Calculated properties

In the lab, CuNi2Sn (Fm-3m) shows a volume of 13.05 Å³/atom (diffraction). Calculations on CuNi2Sn (space group Fm-3m) with DFT (PBE) yield a volume of 13.4 Å3/atom.
With GFN1-xTB (tight binding), we obtain for ordered AlP$_{0.5}$As$_{0.5}$ (space group P3m1) (-1% [0001] uniaxial strain) a volume of 21.3 Å3/atom.
Calculations on TaLiO$_{3}$ (space group C2/c) (-1% biaxial strain parallel to (100)) with DFT (PBE) (remark: doubtful) yield an electron effective mass m* of 2.38 mₑ.
With SevenNet-0+D3(BJ) (machine-learned potential), we obtain for Ti$_{2}$LaKO$_{6}$ (space group Amm2) a bulk modulus of 147 GPa.
Calculations on Si2N2O (space group Cmc21) (-2% uniaxial strain along [100]) with DFT (PBE) (remark: doubtful) yield a hole effective mass (harmonic mean over directions) of 2.829 mₑ.
With PET-OMAD-S (machine-learned potential), we obtain for ZrW$_{3}$GeSi$_{7}$ (space group I4mm) a bulk modulus of 188 GPa.
Calculations on AlCu$_{2}$ScO$_{4}$ (space group P$\bar{3}$m1) with DFT (PBE) yield a bulk modulus of 146 GPa.
With DFT (PBEsol), we obtain for NbTi$_{2}$N$_{3}$ (space group P$\bar{3}$m1) (remark: doubtful: it includes the strain energy of another functional's geometry) a formation energy per atom of -1.71 eV per atom.
In experiments on AgMg (Pm-3m), the volume is 16.85 Å³/atom (diffraction). Calculations on B2 AgMg with DFT (PBE) yield a volume of 18.8 Å3/atom.
With r2SCAN meta-GGA, we obtain for VWC$_{2}$ (space group Pmm2) (+3.6% [001]/[100] shear strain) a density of states within about 0.2 eV of the Fermi energy of 0.723 states/eV per atom, an average v$_{F}$ of 2.938 10⁵ m/s, an E(ε) − E(0) of 6.826 meV per atom and a shear stress τ of 6.138 GPa.
With r2SCAN meta-GGA, we obtain for In$_{2}$CaSe$_{4}$ (space group Aem2) an electron effective mass m* of 0.24 mₑ.
With r2SCAN meta-GGA, we obtain for LiBaAs (space group P-6m2) (+2.4% biaxial strain in the (0001) plane) a calculated energy gap of 0.93 eV.
With GFN1-xTB (tight binding), we obtain for Mo3ReS8 (space group P-6m2) (remark: doubtful: it relaxed to a cell whose proportions differ from the given one's by over 8%; without LO-TO splitting) a highest phonon wavenumber at q = 0 (without LO–TO splitting) of 403 cm-1.
Calculations on PtNbS$_{4}$ (space group C2/m) with DFT-LDA yield a volume of 18.1 Å3/atom.
As measured, Ag (Fm-3m) has a Poisson's ratio of 0.37 (fcc), a longitudinal speed of sound of 3650 m/s (298 K), a transverse speed of sound of 1.59 km/s (293 K, isotropic solid) and a Debye temperature of 215 K (fcc, 298 K). With r2SCAN meta-GGA, we obtain for 3C-Ag a Poisson's ratio ν$_{H}$ in the Hill approximation of 0.368, a polycrystalline P-wave velocity of 3.752 km/s, an aggregate shear-wave velocity V$_{S}$ of 1.714 km/s and a Debye temperature Θ$_{D}$ from the average sound velocity of 222.4 K.
Calculations on a sheet of GeSSe (+0.8% biaxial strain in its plane) with DFT (PBEsol) (remark: doubtful) yield a VBM depth below vacuum of 5.67 eV.